DFT results

## MgAgAs-type hafnium nickel tin, -1.5% uniaxial strain along [111]
DFT (PBE) results
remark: without LO-TO splitting
ω_max(Γ): 230 cm-1

## PbZrO2Se (space group P4/mmm), at 20 GPa
DFT-LDA results
direction-averaged hole mass m_h (harmonic mean): 0.095 m₀

## CaMnO2 (space group R-3m)
r2SCAN+rVV10 results
remark: not the ground state
calculated E_gap: 1.67 eV

## KTaO2S (space group P4mm)
PET-OMat-S (machine-learned potential) results
Hill-averaged shear modulus G_H: 38.86 GPa
Young's modulus (Voigt–Reuss–Hill average): 97.39 GPa
elastic tensor component C11: 173.6 GPa
elastic tensor component C12: 71.64 GPa
elastic tensor component C13: 35.79 GPa
elastic tensor component C33: 59.45 GPa

## vanadium nitride (space group P63/mmc)
MACE-MPA-0 (machine-learned potential) results
formation energy per atom: -0.97 eV/atom
experiment: VN (fcc, Fm-3m): formation enthalpy = -217.1 kJ/mol

## HgZnS2 (space group P3m1), +1% biaxial strain in the (11-20) plane
Stillinger-Weber (force field) results
total energy per atom referenced to zero strain: 1.711 meV/atom
average in-plane normal stress (+ tensile, − compressive): 1.209 GPa

## lutetium lanthanum telluride LuLaTe6, 2D sheet, -2.4% biaxial strain in its plane
DFT (PBE) results
work function φ: 4.96 eV

## magnesium copper lead telluride MgCu2PbTe4 (space group I-4)
PET-MAD-S 1.6 (machine-learned potential) results
lowest Γ-point phonon frequency excluding acoustic modes (imaginary reported as negative): 47.79 cm-1

## bismuth(III) oxide (space group R-3c)
DFT-LDA results
calculated E_gap: 1.79 eV
experiment: Bi2O3 (α, monoclinic, P21/c): band gap = 2.8 eV

## MoPt2-type VNi2, +1.5% biaxial strain in the (010) plane
DFT (PBEsol) results
density of states within about 0.2 eV of the Fermi energy: 0.873 states/eV per atom
Fermi-surface average of v_F: 3.322 10⁵ m/s
total energy per atom referenced to zero strain: 3.015 meV/atom
average in-plane normal stress (+ tensile, − compressive): 2.833 GPa

## VSi5C6 (space group P-4m2)
DFT (PBEsol) results
a: 3.096 Å
lattice parameter c: 13.22 Å
density: 3.452 g/cm3
average nearest-neighbor distance ⟨d_NN⟩: 1.893 Å
minimum first-shell distance around C: 1.884 Å
distance from C to its farthest first-shell neighbor: 1.936 Å

## Nb-Ni-Co compound NbNiCo2 (space group P4/mmm)
r2SCAN meta-GGA results
total magnetic moment per atom: 0.22 μB/atom

## potassium lanthanum titanium oxide KLaTi2O6 (space group Amm2)
DFT-LDA results
direction-averaged hole mass m_h (harmonic mean): 1.208 m₀

## Hf2CN (space group Pmmn), -0.8% biaxial strain in the (100) plane
optB88-vdW results
mean atomic volume: 11.9 Å³/atom

## Ge2Si (space group C2/m)
GFN1-xTB (tight binding) results
mean atomic volume: 23.5 Å³/atom

## ordered AsSbSe0.5Te2.5, 2D sheet
DFT (PBE) results
calculated E_gap: 0.26 eV

## indium nitride
PET-OMat-S (machine-learned potential) results
remark: without LO-TO splitting
ω_max(Γ): 537 cm-1
experiment: InN (F-43m): highest zone-centre phonon = 457 cm⁻¹ (film, Raman scattering)

## SrAl2TiO6 (space group R32)
HSE06 hybrid DFT results
calculated E_gap: 3.08 eV

## ordered Mg0.75Zn0.25O (space group Pmm2), -0.75% biaxial strain in the (010) plane
DFT (PBEsol) results
mean atomic volume: 11.0 Å³/atom

## Mg4Fe2O7 (space group Cmce)
r2SCAN meta-GGA results
highest spin magnetic moment among all atomic sites: 3.950 μB

## MoSi2-type HfPd2, +0.8% biaxial strain in the (001) plane
PET-OMAD-S (machine-learned potential) results
mean atomic volume: 16.6 Å³/atom

## K2PbSnO3 (space group C2), +1% biaxial strain in the (001) plane
DFT (PBEsol) results
total energy per atom referenced to zero strain: 0.440 meV/atom
average in-plane normal stress (+ tensile, − compressive): 0.497 GPa

## scandium aluminum nitride Sc2AlN3 (space group C2/m)
PET-MAD-S 1.6 (machine-learned potential) results
lowest Γ-point phonon frequency excluding acoustic modes (imaginary reported as negative): 114.2 cm-1

## SnS2O6 (space group Pa-3)
DFT-LDA results
mean atomic volume: 13.3 Å³/atom